[rigid-ion Morse (force field)] MgNi2O3 (space group P-3m1), biaxial ε∥ = -3%, (0001) plane: V/N = 8.9 Å3/atom
[r2SCAN meta-GGA] rock salt NbC (space group Fm-3m), biaxial ε∥ = -2.4%, (001) plane: V/N = 11.0 Å3/atom [experimental value: unstrained NbC (Fm-3m): volume 11.16 Å³/atom (diffraction)]
[DFT-LDA] NbMoS4 (space group P-6m2): V/N = 17.5 Å3/atom
[SevenNet-0 (machine-learned potential)] matlockite-type SrFBr (space group P4/nmm): V/N = 22.7 Å3/atom